Calculated properties

When AlIn4P4Sb (space group I-4m2) is calculated with HSE06 hybrid DFT, the calculated E_g is 1.0 eV.
In experiments on In2O3 (cubic bixbyite, Ia-3), the band gap is 2.7 eV (single crystal, photoemission). When indium oxide (In2O3) (space group R-3) is calculated with HSE03, the calculated E_g is 2.6 eV.
When AlCo3Zr2 (space group P63/mmc) is calculated with r2SCAN meta-GGA, the calculated E_g is 0.0 eV.
We ran GW (G₀W₀@r²SCAN) on BN2Sc (space group P3m1) and found that its calculated E_g is 3.1 eV.
We ran DFT-LDA on BaBiLi(100) surface (space group P4/nmm) (14.9 Å thick film) and found that its calculated E_g is 0.7 eV.
We ran HSE06 hybrid DFT on La2GaN3 (space group C2/c) and found that its calculated E_g is 2.6 eV.
When Er2Mg (space group I4/mmm) is calculated with HSE06 hybrid DFT, the calculated E_g is 0.0 eV.
When GaAl4InP3Sb3 (space group Pm) is calculated with DFT (PBEsol), the calculated E_g is 0.3 eV.
When a sheet of HfSeTe (space group Cm) (2 layers) is calculated with HSE06+D3(BJ), the calculated E_g is 0.4 eV.
When the (110) surface of ZrAuZn2 (space group Fm-3m) (6.7 Å film) is calculated with optB88-vdW, the calculated E_g is 0.0 eV.
We ran HSE06 hybrid DFT on S4SnTi(110) surface (space group Imma) (5.0 Å thick film) and found that its calculated E_g is 1.8 eV.
We ran DFT-LDA on the (001) surface of In2Sn (space group C2/m) (13.0 Å film) and found that its calculated E_g is 0.0 eV.